Computed values

According to r2SCAN+U+rVV10, β-vanadia(001) surface has a surface energy of 0.39 J/m².

At the r2SCAN+rVV10 level, copper(II) metasilicate (space group Pmma) shows a formation energy of -2.10 eV per atom.

According to r2SCAN+rVV10, Zr5AsSe4 (space group I4/mmm) has a volume of 20.6 Å³ per atom.

Experimentally, MoTe2 (P21/m) has a bulk modulus of 24 GPa (1T' monoclinic, high-pressure XRD equation of state). According to r2SCAN+D4, molybdenum(IV) telluride (space group P21/m) has a bulk modulus of 37 GPa.

At the r2SCAN level, Mg2Ru4Al3 (space group I4/mmm) shows a bulk modulus of 123 GPa.

At the PBEsol level, Ta2W4Mo3 (space group P4/nmm) shows a density of 16.06 g/cm³, an energy above competing phases of -5 meV/atom and a states at Fermi level of 0.33 per eV per atom.

According to r2SCAN+rVV10, Rb2As2P (space group Fmmm) has a density of 3.49 g/cm³, an energy above competing phases of 20 meV/atom and a cohesive energy of 2.79 eV/atom.

According to r2SCAN, Pd15CuBeBi7 (space group P1) has a formation energy of -0.22 eV per atom.

At the r2SCAN+rVV10 level, YI2 (space group P-3m1) shows a bulk modulus of 21 GPa.

According to r2SCAN+rVV10, CdBeTe2 (space group Pmc21) has a bulk modulus of 50 GPa.

At the HSE06 level, Gd3O(CO3)3(OH) (space group P31c) shows a computed least direct gap of 6.06 eV.

At the HSE06 level, BeSi4O9 (space group C2) shows a magnetic moment of 0.00 μB per atom.

According to r2SCAN, ZrMoN2(10-13) surface (space group P63/mmc) has a surface energy of 1.27 J/m².

According to r2SCAN, a neutral oxygen vacancy defect in NaLiBe3O4 (space group I41/a) (under oxygen-rich conditions) has a formation energy of 7.35 eV.

At the HSE06 level, Mg5Zn3O8 (space group I4/mmm) shows a computed least direct gap of 3.93 eV.

According to r2SCAN+rVV10, GdAgMg8Hg22Te32 (space group Cm) has a bulk modulus of 41 GPa.

At the r2SCAN level, YCuSeS (space group Pnma) shows a formation energy of -1.52 eV per atom.

At the r2SCAN+rVV10 level, LiBaMgGaSiN4 (space group I41/a) shows a shear modulus of 83 GPa and a Young's modulus of 205 GPa.

According to the study of a defect (r2SCAN+rVV10, against HSE06's band edges), Sc on Hf's site in Hf2SnO5 (space group P21/c) has a defect's formation energy in mid-gap, under the growth that favours it of 0.48 eV.

At the r2SCAN+U+rVV10 level, Cs2Ni5Mn2Al2O14 (space group P-1) shows a formation energy of -1.81 eV per atom.

At the r2SCAN+rVV10 level, KPt2ZnGa2 (space group P4/nmm) shows a bulk modulus of 55 GPa.

At the the study of doping limits (r2SCAN+rVV10, against HSE06's band edges) level, PbMgSe2 (space group R-3m) shows a p-type doping limit above the valence-band top of -0.97 eV and a n-type doping limit below the conduction-band bottom of 0.37 eV.

At the r2SCAN+rVV10 level, Cs2Bi2Ta2WO12 (space group C2/m) shows a density of 7.40 g/cm³, an energy above competing phases of 75 meV/atom and a cohesive energy of 5.84 eV/atom.

According to r2SCAN+rVV10, TlIn5GaO9F3 (space group P1) has a volume of 12.3 Å³ per atom.